Calculated properties

Formula	Space group	System	Method	Remark	net magnetization [μ_B/atom]	measured
BaGd₂PdO₅	P4/mbm	-	HSE03	-	1.56	-
perovskite NaFeF₃(001) surface	-	t_film = 8.1 Å	DFT-PBEsol	-	0.80	-
CeGa₂	P6/mmm	-	DFT-HSE06	-	0.34	saturation moment per atom = 0.4667 μB
MgCoO3	R-3	(0001) surface, 13.5 Å film	DFT-HSE06	-	0.20	-
Fe₈Ga(110) surface	I4/mmm	t_film = 6.0 Å	DFT-r2SCAN	-	2.45	-
CoNiCu2	R-3m	-	optB88-vdW	-	0.43	-
Hf₄CoAg	P4/mmm	-	DFT-r2SCAN	-	0.15	-
Cr₂ZrS₄(001) surface	C2/m	t_film = 5.4 Å	DFT-HSE06	-	0.93	-
MnNiZn₃Cd₃	Amm2	-	OFR2	-	0.42	-
Cr2PdTe6	P-31m	sheet, 2 layers	vdW-DF-C09	-	0.58	-
MnGa₁₂(001) surface	Im3̄	t_film = 11.2 Å	DFT-PBEsol	-	0.16	-
UCuGa(101̄0) surface	P6₃/mmc	t_film = 7.9 Å	DFT (LDA)	-	0.68	-
ZrTa₂Fe₃	P4/mmm	-	DFT-r2SCAN	-	0.37	-
K₂MnCl₄Br₂(101) surface	I4/mmm	t_film = 5.7 Å	PBEsol+U+SOC	-	0.33	-
Ti₂CuAl₃	P6₃/mmc	-	DFT-r2SCAN	-	0.28	-
MoVPt₂Se₈	P2	2D sheet, number of layers: 1	DFT-HSE06	doubtful	0.08	-
Ti₆Nb₃FeCo₂	Cmmm	-	AM05	-	0.06	-
TaMn₂Al	Fm3̄m	-	DFT-r2SCAN	-	1.12	-
VFeMnGeN	Fmmm	-	DFT-HSE06	doubtful: the run may have ended in a false, metastable or unconverged electronic or spin state	0.12	-
SrNiF₄	-	(010) slab, thickness: approx. 7 Å, indexing: ordered cell	DFT-HSE06	not the ground state	0.33	-
KCoCl₃	-	(101̄0) slab, approximately 12 Å thick, indexed in the ordered unit cell, with Na on the outermost K sites	DFT-PBEsol	-	0.60	-
Mn5B2Ga	I4/mcm	-	SCAN+rVV10	-	1.28	-
Tl₂ReBr₆	C2/m	-	rVV10	not the ground state	0.33	-
PbMn₂Br₆	C2/m	2D sheet, 2-layer	HSE06+D3(BJ)	-	1.11	-
Co₂PdNi₂	I4/mmm	-	DFT-HSE06	-	1.16	-
NdTiGe	P4/nmm	-	HISS	-	1.99	-
Sc₃MnNi₂	P4/mmm	-	DFT-r2SCAN	-	0.59	-
Mn5Al	Cmmm	(100) surface, 3.9 Å film	PBEsol+SOC	doubtful	0.11	-
Pt₂Co₃NiCu₂Ru₈	I4mm	-	DFT-r2SCAN	doubtful: the cell isn't fully relaxed	0.65	-
NbWCo₆	Pmm2	-	DFT-HSE06	-	0.85	-
PrTeCl	P4/nmm	-	DFT-r2SCAN	-	0.67	-
matlockite-type TbOCl(100) surface	-	t_film = 3.9 Å	N12-SX	-	2.00	-